First-principles data

Formula & Space group & Case & Method & Remark & Result & lab value \\
\hline
(001) NaCl-type SnSe surface & - & film thickness 14.9 Å & MS2 & - & surface energy 0.23 J/m² & - \\
Ge5Si11 & Pm & - & PBE & - & lattice constant a 6.778 Å; lattice constant b 3.917 Å; lattice constant c 12.93 Å & - \\
HfZr3O8 & P-4m2 & neutral Zr vacancy (site 1 of 2), 48-atom cell, from the pure elements & MACE-MPA-0 (machine-learned potential) & - & formation energy 15.17 eV & - \\
rutile-type RhO$_{2}$ & - & neutral H at an interstitial site (H$_\text{i}$), 24-site supercell, μ_O at the O-rich limit & PBEsol & - & formation energy -0.70 eV & - \\
W$_{4}$S$_{3}$O$_{5}$ & Cm & - & optB88-vdW & - & hole mass (harmonic mean over directions) 0.609 m_e & - \\
willemite-II Si3N4 & I-43d & neutral Si vacancy, 28-atom cell & HSEsol & - & theoretical widest gap near the Fermi level 3.146 eV; theoretical gap between filled and empty levels 1.276 eV; net spin moment of the cell 4 μB; largest spin moment on one atom 0.517 μB & undoped Si3N4 (γ, spinel, Fd-3m): band gap = 5.05 eV (direct) \\
In3GaPAs2Sb & Pm & - & MACE-MPA-0 (machine-learned potential) & - & formation energy -0.22 eV per atom & - \\
MoPI & P6$_{3}$mc & nanosheet, 2-layer & LDA & doubtful & work function 3.66 eV & - \\
BaSrTi2O6 & Fm-3m & - & revPBE & - & theoretical band gap 1.82 eV & Ba0.5Sr0.5TiO3 (alloy, Pm-3m): optical gap = 3.96 eV (film) \\
(100) WMoSi$_{4}$ surface & Cmmm & film thickness 11.4 Å & PBE & - & theoretical band gap 0.00 eV & - \\
AlB$_{2}$N$_{3}$ & I-4m2 & - & r2SCAN & - & hole mass (harmonic mean over directions) 0.757 m_e & - \\
(110) TiRhCoAl surface & P4mm & film thickness 6.4 Å & RPBE & - & density of states within about 0.2 eV of the Fermi level 0.528 states/eV per atom & - \\
antiperovskite Ca$_{3}$NBi & - & - & PBEsol & - & density 4.997 g/cm³; mean distance to the nearest neighbour 2.626 Å; lattice constant a 4.850 Å; mean distance from Ca to its 2 nearest neighbours 2.425 Å & a = 4.888 Å (powder X-ray diffraction) \\
Zn2SiO4 & I-42d & - & PBEsol & - & lattice constant a 7.024 Å; lattice constant c 6.428 Å & a = 7.007, c = 6.464 Å (diffraction structure refinement) \\
HfZrSi$_{2}$S$_{2}$ & Imma & - & PBEsol & - & transverse speed of sound in a polycrystal 3.771 km/s; elastic Debye temperature 489.7 K & - \\
(001) K2NiF4-type Ba$_{2}$RuO$_{4}$ surface & I4/mmm & film thickness 20.4 Å & PBE & - & work function 1.99 eV & - \\
Zr$_{2}$CSe & R-3m & - & PBEsol & - & lattice constant a 3.451 Å; lattice constant c 18.75 Å & - \\
In$_{8}$Al$_{2}$P$_{6}$Sb$_{3}$As & Pm & - & r2SCAN & doubtful: it includes the strain energy of another functional's geometry & energy of mixing from In4AlP3As2 and In4AlP3Sb2 in the R3m structure 0.192 meV/atom & - \\
In$_{2}$AlN$_{3}$ & P3m1 & neutral O at an interstitial site (O$_\text{i}$), 24-site supercell & r2SCAN & - & largest shift of a host atom 0.644 Å & - \\
BiSc2N3 & Immm & (010) surface, 9.6 Å film & PBE & - & ionization energy 3.61 eV & - \\
YInHf$_{2}$O$_{7}$ & C2 & - & revTPSS & doubtful: it includes the strain energy of another functional's geometry & energy of mixing from In2Hf2O7 and Y2Hf2O7 in the C2/m structure 2.389 meV/atom & - \\
HfTiGeSiO$_{8}$ & Pm & - & revPBE & - & electron effective mass 0.95 electron masses & - \\
Al$_{2}$PAs & Pm & S atom occupying a P lattice site (S$_\text{P}$) (site 1 of 3), 16.7% S doping & HSEsol & doubtful & net spin moment of the cell 0.000 μB; largest spin moment on one atom 0.000 μB & - \\
(101) SrRh$_{2}$Ge$_{2}$ surface & I4/mmm & film thickness 3.9 Å & PBE & - & work function 4.42 eV & - \\